{"formula": "KLi₂As", "sg": "Pmmn, orthorhombic", "xc": "rSCAN", "calculated band gap [eV]": 1.13}
{"formula": "Zn₂HgSTe₂", "sg": "Imm2, orthorhombic", "case": "keeping the Cd₂HgSTe₂ lattice", "xc": "HISS", "calculated band gap [eV]": 1.09}
{"formula": "Mn (elemental manganese)", "sg": "Pm-3n, cubic", "xc": "optB88-vdW", "calculated band gap [eV]": 0.00, "experimental value": "Mn (P4132): band gap 0 eV (a metal, no gap)"}
{"formula": "Mg₂CdO₃", "sg": "P-3m1, trigonal", "case": "at 2 gigapascals", "xc": "HSE06", "calculated band gap [eV]": 3.71}
{"formula": "InAl₃P₂As₂", "sg": "Cmm2, orthorhombic", "case": "keeping the InAl₃P₂Sb₂ lattice", "xc": "evGW@r²SCAN", "calculated band gap [eV]": 1.85}
{"formula": "9R-zinc monosulfide", "xc": "DD-RSH-CAM", "calculated band gap [eV]": 4.17, "experimental value": "ZnS (β, F-43m): band gap 3.6 eV (0 K)"}
{"formula": "Sn2Si5C", "sg": "Cmm2", "xc": "HSE06", "calculated band gap [eV]": 0.00}
{"formula": "Nb2GeSn", "sg": "R-3m", "case": "on the lattice of Pb2GeSn", "xc": "rev-vdW-DF2", "calculated band gap [eV]": 0.00}
{"formula": "In₄Ga₂P₃As₃", "sg": "P3m1, trigonal", "case": "at 3 gigapascals", "xc": "r²SCAN50", "calculated band gap [eV]": 3.26}
{"formula": "ZrAsP", "sg": "P4/nmm, tetragonal", "xc": "HSE06", "calculated band gap [eV]": 0.00}
{"formula": "TiRu₂", "sg": "P-6m2, hexagonal", "case": "keeping the MoRu₂ lattice", "xc": "PBEsol", "calculated band gap [eV]": 0.00}
{"formula": "MgB₂C₂", "sg": "Pnnm, orthorhombic", "case": "at 20 gigapascals", "xc": "PBEsol", "calculated band gap [eV]": 0.49}